We ran PBEsol on tetragonal Zr$_{2}$Co (No. 140) and found that its cell volume per atom is 17.6 Å³/atom. In experiments on it, the volume is 18.62 Å³/atom (diffraction). When orthorhombic Ba$_{2}$ZnBi$_{2}$ (No. 72) is calculated with PBEsol, the magnetization M is 0.00 Bohr magnetons per atom.